Computed values

Compound; Space group; Case; expt.; Theory; Remark; Result
Ti3AlC; #221; vanadium dopant on a Ti site, 1/24 substitution; -; HSE06 hybrid DFT; -; substitution energy 0.78 eV
LaPdBi2; #129; -; -; HSE06 hybrid DFT; -; density of states within about 0.2 eV of the Fermi level 0.509 states/eV per atom
GdCuGe; #194; -; -; DFT (PBEsol); -; "elastic constant C13 61.49 GPa; elastic constant C33 105.5 GPa; elastic constant C44 62.27 GPa; largest spin moment on one atom 7.002 μB; Poisson's ratio (Hill average) 0.239; longitudinal speed of sound in a polycrystal 4.489 km/s"
Cd6S5O; #146; -; -; optB88-vdW; doubtful: it includes the strain energy of another functional's geometry; energy of mixing from CdO and CdS in the P63mc structure 22.63 meV/atom
NaBa4B3N6; #229; point defect K_Ba, 1/16 substitution; -; r2SCAN+D3(BJ); doubtful: the moment doesn't fit the electron count, so bands are partly filled on this k-mesh; "net spin moment of the cell 0.728 μB; largest spin moment on one atom 0.019 μB"
Au2In2SnBi; #8; -; -; r2SCAN+SOC; doubtful: it includes the strain energy of another functional's geometry; energy of mixing from AuInBi and AuInSn in the R-3m structure -1.728 meV/atom
Cd2Hg2Te3S; #1; -; -; DFT (PBEsol); -; volume 31.9 Å³ per atom
La2PdZn4Ga3; P-4m2; -; -; OFR2; -; density of states within about 0.4 eV of the Fermi level 0.447 states/eV per atom
Heusler Co2MnGa; #225; point defect Ru_Ga, 1/8 substitution; -; N12; doubtful: it includes the strain energy of another functional's geometry; substitution energy 2.32 eV
Ca5Ge3O; #69; point defect In_Ge (site 3 of 3), 1/12 substitution; -; HSE06 hybrid DFT; -; density of states within about 0.4 eV of the Fermi level 0.378 states/eV per atom
MgCd4Se5; #8; (010)-oriented surface, 8.6 Å thin film; -; r2SCAN meta-GGA; -; electron affinity 4.06 eV
Ga2Al2BAs5; R3m; -; -; DFT (PBEsol); -; energy of formation -0.17 eV per atom
hexagonal WO3; #191; -; WO3 (hexagonal, P6/mmm): band gap = 2.74 eV (nanostructure, UV-vis diffuse reflectance); DD-r2SCANH; -; "calculated widest gap near the Fermi level 1.971 eV; calculated gap between filled and empty levels 1.971 eV"
Ba2Ag4Sn3Bi; #115; -; -; r2SCAN meta-GGA; -; density of states within about 0.4 eV of the Fermi level 0.445 states/eV per atom
KSe; #189; point defect K_i[0], 36 atoms/cell; -; r2SCAN+D3(BJ)-ATM; doubtful: the moment doesn't fit the electron count, so bands are partly filled on this k-mesh; "calculated widest gap near the Fermi level 0.685 eV; calculated gap between filled and empty levels 0.000 eV"
corundum-type In2O3; R-3c; (11-20) surface, 8.3 Å film; -; r2SCAN+rVV10; -; surface energy 1.72 J/m²
Au5BiS4; #2; (100)-oriented surface, 12.1 Å thin film; -; HSE06 hybrid DFT; doubtful: this k-mesh is coarse for a metal; electron affinity 4.47 eV
ZnHg3V4O14; #5; -; -; DFT (PBEsol); -; energy of formation -1.76 eV per atom
YPd2Sb; #194; -; -; DFT (PBEsol); -; calculated band gap 0.00 eV
HfZrCoNi; #38; (110)-oriented surface, 6.3 Å thin film; -; r2SCAN meta-GGA; -; density of states within about 0.2 eV of the Fermi level 0.874 states/eV per atom
CoGa3; #136; (100)-oriented surface, 12.4 Å thin film; -; DFT (PBEsol); -; "mean distance to the nearest neighbour 2.351 Å; distance between the film's outermost nuclei 11.16 Å; shortest distance between two atoms 2.289 Å"
Sc3Pt2Au; P4/mmm; neutral Sc-on-Pt antisite, 24-atom cell; -; DFT (PBEsol); doubtful: the average over energy may be far from the value at the Fermi level itself, and can even change the other way; density of states within about 0.4 eV of the Fermi level 0.802 states/eV per atom
HfPTe; Immm; (100) surface, 10.8 Å film; -; DFT-LDA; -; calculated band gap 0.00 eV
Mg2SnSiN4; #17; point defect V_Sn[0], 32-atom cell, μ_i = μ_i(pure element); -; TM; doubtful: it includes the strain energy of another functional's geometry; defect formation energy 7.26 eV